Calculated properties

DFT (PBE) gives Pb3SiO (space group Pm-3m) (remark: without LO-TO splitting) a highest zone-center phonon of 105 cm⁻¹.
DFT (PBEsol) predicts that Li2CuBr3 (space group P-3m1) (remark: without LO-TO splitting) has a highest zone-center phonon of 356 cm⁻¹.
SevenNet-0 (machine-learned potential) predicts that orthorhombic Ru$_{2}$SbS (space group Pmm2) (remark: doubtful: it relaxed to a cell whose proportions differ from the given one's by over 8%; without LO-TO splitting) has a highest zone-center phonon of 307 cm⁻¹.
PET-OMat-S (machine-learned potential) gives cubic NiHg$_{4}$ (space group Im$\bar{3}$m) (at 1.5 GPa) (remark: without LO-TO splitting) a highest zone-center phonon of 205 cm⁻¹.
DFT (PBEsol) gives ZnSnAs2 (space group I-42d) (on the lattice of ZnSnSb2) (remark: without LO-TO splitting) a highest zone-center phonon of 171 cm⁻¹.
DFT (r2SCAN) gives hexagonal molybdenum disilicide (+2% isotropic strain within the (0001) plane) (remark: without LO-TO splitting) a highest zone-center phonon of 418 cm⁻¹. As measured, unstrained MoSi2 (I4/mmm) has a highest zone-centre phonon of 440 cm⁻¹ (Raman scattering).
DFT (PBE) predicts that rhombohedral ZrSn$_{3}$S$_{8}$ (space group R$\bar{3}$m) (remark: without LO-TO splitting) has a highest zone-center phonon of 316 cm⁻¹.
GFN1-xTB (tight binding) gives PbSi2N4 (space group P21/m) (remark: without LO-TO splitting) a highest zone-center phonon of 930 cm⁻¹.
DFT (PBE) predicts that layered hexagonal aluminum nitride (space group P6$_{3}$/mmc) (remark: without LO-TO splitting) has a highest zone-center phonon of 682 cm⁻¹. As measured, AlN (F-43m) has a highest zone-centre phonon of 646 cm⁻¹ (film, infrared spectroscopic ellipsometry).
SevenNet-0 (machine-learned potential) gives trigonal MoCoNiSi$_{6}$ (space group P3m1) (remark: without LO-TO splitting) a highest zone-center phonon of 456 cm⁻¹.
MACE-MPA-0 (machine-learned potential) predicts that tetragonal Sr$_{2}$ZrTaO$_{6}$ (space group P4/mmm) (remark: without LO-TO splitting) has a highest zone-center phonon of 659 cm⁻¹.
PET-OMAD-S (machine-learned potential) gives tetragonal Ag$_{2}$SnPbI$_{6}$ (space group P4/m) (remark: without LO-TO splitting) a highest zone-center phonon of 146 cm⁻¹.